Calculated properties

| crystal | space group | system | expt. | method | average volume per atom [A^3/atom] |
|---|---|---|---|---|---|
| orthorhombic Al4NP2As | Amm2 | at 8 GPa | - | DFT (PBE) | 17 |
| trigonal SiO2 (silica) | P3121 | - | volume = 12.62 Å³/atom (diffraction) | PBE+D3 | 12 |
| orthorhombic ordered AlP0.25As0.5Sb0.25 | Pmm2 | +3% biaxial strain in the (001) plane | - | r2SCAN meta-GGA | 24 |
| Zn2SSe | P3m1 | P3m1 order with 38% unlike pairs | - | PET-OMat-S (machine-learned potential) | 22 |